Calculated properties

At the B3PW91 level, GeSc₂Te₄ in I4̄ shows a computed E_gap of 1.39 eV.

At the HISS level, the (100) facet of YSc₂N₃ in P2₁/m (film 11.3 angstroms in thickness) shows a computed E_gap of 1.02 eV.

According to r2SCAN, a (100)-oriented film of MgAgCu₂ (~10 Å thick ({110} of the parent tetragonal lattice), outermost Ag replaced by Pd) has a computed E_gap of 0.00 eV.

According to MGGAC, the (001) facet of YScSb₂ in Pmmn (film 8.4 angstroms in thickness) (remark: doubtful: so small a gap may close between the k-points) has a computed E_gap of 0.09 eV.

At the HSE12s level, the (100) surface of BaSF in C2/m (5.9 Å film) shows a computed E_gap of 2.87 eV. Measurements on bulk BaSF (C2/m) find a band gap of 2.7 eV (optical reflectance).

According to r2SCAN, CaZnGe in P-62m has a computed E_gap of 0.00 eV.

According to GW (G₀W₀@r2SCAN), a sheet of ZnPSeS2 in C2/m (1 layer) has a computed E_gap of 3.95 eV.

At the HISS level, a 2D form of Mn₂GeBr₆ in C2/m (2 layers thick) shows a computed E_gap of 4.10 eV.

At the HSE06 level, HfZrSn in P4/nmm shows a computed E_gap of 0.00 eV.

At the r2SCAN level, cesium tetrafluoroantimonate(III) in C2 shows a computed E_gap of 4.87 eV.

According to HSE06, Pb2Ge8SeS3Te6 in Cm has a computed E_gap of 0.78 eV.

At the HSE06 level, the (100) surface of TbAgTe2 in P-421m (13.9 Å film) (remark: not the ground state; doubtful) shows a computed E_gap of 1.30 eV.

According to HSE06, a (001)-oriented film of RhAsTe (roughly 12 Å in thickness, outermost As sites occupied by Sb) has a computed E_gap of 0.63 eV.

At the HSE06 level, L12 TaCo3 in Pm-3m shows a computed E_gap of 0.00 eV.

According to HISS, the (10-10) surface of PtAs in P63/mmc (10.1 Å film) has a computed E_gap of 0.00 eV.

According to HISS+SOC, a 2D form of GaAl₃N₃Sb in P3m1 (2 layers thick) has a computed E_gap of 0.00 eV.

At the HSE06 level, the (110) facet of Sc₅Ir₄In in P4/mmm (film 6.6 angstroms in thickness) shows a computed E_gap of 0.00 eV.

At the GAM level, CoNi₃Cu₂ in P4mm shows a computed E_gap of 0.00 eV.

According to RS-DDH, RbTl₂TaSe₄ in I4̄2m has a computed E_gap of 3.18 eV.

According to r2SCAN+SOC, the (110) facet of MgZrPdZn in F4̄3m (film 18.3 angstroms in thickness) has a computed E_gap of 0.00 eV.

According to HISS+SOC, a sheet of TlHCl2 in P21/m (3 layers) has a computed E_gap of 4.21 eV.

According to HSE06, the (110) facet of Ag₄Zn₂Ga₅ in C2/m (film 8.7 angstroms in thickness) has a computed E_gap of 0.00 eV.

According to BEEF-vdW, the (110) facet of In₂SbSe in P4/mmm (film 14.8 angstroms in thickness) has a computed E_gap of 0.00 eV.

According to r2SCAN, a (110)-oriented film of TiNbMnRu (roughly 9 angstroms thick) has a computed E_gap of 0.00 eV.

At the HSE06 level, the (110) facet of CoPdNi₂ in P4/mmm (film 7.3 angstroms in thickness) shows a computed E_gap of 0.00 eV.

At the HSE06 level, the (001) facet of dihafnium nitride in Pnnm (film 9.6 angstroms in thickness) shows a computed E_gap of 0.00 eV.

According to PBEsol, the (10-10) surface of NiGe in P6/mmm (5.7 Å film) has a computed E_gap of 0.00 eV.

According to HSE06, a (11-20) film of Sc2SiS (about 7 Å thick ({110} on the underlying cubic axes), with In for the outermost Sc) has a computed E_gap of 0.00 eV.

At the HISS level, the (110) facet of RuCo₂GeSi₂ in P4mm (film 6.1 angstroms in thickness) shows a computed E_gap of 0.00 eV.

At the HSEsol level, ordered Cs₀.₂K₀.₈H in C2/m shows a computed E_gap of 3.75 eV.

At the HSEsol level, a (001)-oriented film of MgZrN₂ (film thickness ca. 11 Å, Miller–Bravais indices {11-20} in the hexagonal parent, Cu substitution at the outermost Mg positions) shows a computed E_gap of 0.00 eV.

According to WC, GaAl₃N₃P in Pm has a computed E_gap of 0.00 eV.